First-principles data

PbSi4C in No. 44 by r2SCAN+SOC → density of states within about 0.2 eV of the Fermi level 0.253 states/eV per atom
Bi4O7 in No. 2 by HSE12+SOC → theoretical smallest direct gap 2.615 eV; vs measured: band gap = 1.82 eV (powder, UV-vis diffuse reflectance)
Fr2TlGaCl6 in No. 225 by GGA-PBEsol → elastic constant C44 5.81 GPa, Poisson's ratio (Hill average) 0.324, longitudinal speed of sound in a polycrystal 2.656 km/s, transverse speed of sound in a polycrystal 1.354 km/s, elastic Debye temperature 144.0 K
Na2HfTeO6 in No. 148 by r²SCAN → lowest optical phonon at the zone centre (negative if imaginary) 81.21 cm⁻¹
MoCo3 in No. 221 by r²SCAN → density of states within about 0.2 eV of the Fermi level 0.590 states/eV per atom, mean Fermi velocity 2.819 10⁵ m/s, spin polarisation near the Fermi level 16.06 %, largest spin moment on one atom 0.531 μB
YScInN3 in No. 107, +0.8% biaxial strain in the (001) plane by DFT-LDA → energy relative to the unstrained cell 1.634 meV/atom, mean in-plane stress, positive in tension 2.561 GPa
Pb4S3Se in No. 59 by M06-2X → theoretical band gap 3.66 eV
IrNi2GaB in P4/mmm by HSE → lowest optical phonon at the zone centre (negative if imaginary) 77.66 cm⁻¹